DFT results

According to PET-OMat-S (machine-learned potential), Bi_Sn in SnTi3O7 (space group P21/m, No. 11) (on 1 of 4 sublattice sites) has a substitution energy of 0.46 eV.

At the DFT (LDA) level, Bi_Cd in LiCd2GaS4 (space group I-42m, No. 121) (on 1 of 8 sublattice sites) (remark: doubtful: the moment doesn't fit the electron count, so bands are partly filled on this k-mesh) shows a net spin moment of the cell of 0.765 μB and a largest spin moment on one atom of 0.136 μB.

According to PET-OMat-S (machine-learned potential), MgHg5SeTe5 (space group Cm) has a formation energy of -0.29 eV per atom.

At the DFT-HSE06 level, neutral B_i in Rh4Sn3Sb (space group Pm, No. 6) (32 atoms per supercell) shows a density of states within about 0.4 eV of the Fermi level of 0.240 states/eV per atom.

According to DFT (LDA), the (10-10) Mn2Ga2Sn surface (space group P-3m1, No. 164) (t_film = 11.3 Å) has a density of states within about 0.2 eV of the Fermi level of 0.768 states/eV per atom, a spin polarisation near the Fermi level of -42.84 % and a largest spin moment on one atom of 3.788 μB.

At the PBEsol+SOC level, a (100) thin film of YZrAs (film thickness ~8 Å, plane indexed on the ordered lattice) shows a density of states within about 0.2 eV of the Fermi level of 1.213 states/eV per atom.

According to DFT-r2SCAN, the (010) surface of FePt3Ga (space group C2/c) (21.7 Å film) has a surface energy of 1.94 J/m².

According to DFT (LDA), CaNi2P4 (space group Fddd, No. 70) has a density of states within about 0.4 eV of the Fermi level of 0.391 states/eV per atom.

According to OFR2, a neutral Zn vacancy (next to 4 Se) in Hg2Zn3Se4Te (space group R3m) (40-atom cell, from the pure elements) (remark: doubtful: it includes the strain energy of another functional's geometry) has a formation energy of 2.86 eV.

At the DFT-PBEsol level, the (100) Ga2BN2P surface (space group Imm2, No. 44) (t_film = 6.4 Å) shows a calculated smallest direct gap of 1.722 eV.

At the DFT (LDA) level, molybdenum dioxide (MoO2) (space group R3m, No. 160) shows a calculated widest gap near the Fermi level of 0.533 eV and a calculated gap between filled and empty levels of 0.533 eV.

According to r2SCAN+D3(BJ)-ATM+SOC, Bi_As (site 3 of 6) in ordered In0.125Ga0.875P0.25As0.75 (space group Cm, No. 8) (on 1 of 12 sublattice sites) (remark: doubtful: it includes the strain energy of another functional's geometry) has a substitution energy of 1.37 eV.

In experiments on MoSSe (Janus 1H monolayer, P3m1), the optical gap is 1.75 eV (monolayer, 77 K, photoluminescence). At the HSE06+D3 level, a sheet of MoSSe (space group Pmmn) (2 layers) shows a calculated band gap of 1.83 eV.

According to r2SCAN+SOC, the (110) surface of ZrVAg (space group P4/nmm) (8.6 Å film) has a work function of 3.97 eV.

According to DFT-PBEsol, a (001) thin film of Mg2Zr2Zn (thickness t ≈ 10 Å (ordered-cell indices), Cd substitution at the outermost Mg sites) has a mean distance to the nearest neighbour of 2.928 Å, a height between the outermost atoms of 7.763 Å and a distance from a replaced site to the nearest atom of the rest of the film of 3.027 Å.

At the SevenNet-l3i5 (machine-learned potential) level, Li2BeGe (space group Imm2) shows a volume of 12.7 Å³ per atom.